DFT results

rhombohedral TiVMo2O6 (R3) by r2SCAN+U+rVV10 → heat of formation -2.41 eV atom⁻¹
tetragonal Cs2Pt2B (I4/mmm) by r²SCAN → ρ_calc 5.80 g/cc, E_compound − E_competing phases 496 meV atom⁻¹, cohesion energy 3.59 eV atom⁻¹, density of states at the Fermi level 0.45 per eV per atom
monoclinic vanadium dioxide (P21/c) by r²SCAN → ρ_calc 4.18 g/cc, E_compound − E_competing phases 31 meV atom⁻¹, cohesion energy 6.06 eV atom⁻¹; vs lab value: density = 4.65 g/cm³ (monoclinic, X-ray density), cohesive energy = 5.9241 eV per atom (monoclinic, 0 K)
TaNSe (R-3m) by HSE06 → calculated E_gap 0.59 eV
monoclinic NiCrSiO5 (C2/c) by r2SCAN+U → mean atomic volume 10.1 Å^3/atom
rhombohedral BiSbTe3 (R3m) by r2SCAN+D3 → ρ_calc 6.99 g/cc, E_compound − E_competing phases 0 meV atom⁻¹
monoclinic Ca2WPN5 (Cc) by G0W0 with the Bethe-Salpeter equation (from r2SCAN) (remark: estimated for the indirect exciton, with the direct one at 3.34 eV) → calculated optical bandgap at the G0W0/BSE level 3.20 eV
orthorhombic YBeScO4 (Pnma) by r²SCAN → calculated E_gap 4.87 eV
orthorhombic Cs5Co2O7 (Cmcm) by r2SCAN+U → heat of formation -1.30 eV atom⁻¹
monoclinic Rb2Be2MnS4 (C2/c) by r²SCAN → calculated E_gap 3.01 eV
hexagonal NaBeAs (P63/mmc) by the RPA on the volume (on PBEsol's orbitals) → volume in the random-phase approximation 18.74 Å^3/atom; vs lab value: volume = 18.85 Å³/atom (diffraction)
hexagonal Eu2PdSi3 (P6/mmm) by r²SCAN → compression modulus 77 GPa
MgTiNbB6 (P-6m2) by r²SCAN → modulus of rigidity (G) 229 GPa, Young modulus 520 GPa
rhombohedral Mn5O8 (R-3m) by r2SCAN+U → mean atomic volume 11.9 Å^3/atom; vs lab value: Mn5O8 (C2/m): volume = 10.42 Å³/atom (diffraction)
BiBO3 (R3c) by HSE06 → calculated E_gap 3.95 eV
rhombohedral W2Te3S (R3m) by r2SCAN+rVV10 → mean atomic volume 24.1 Å^3/atom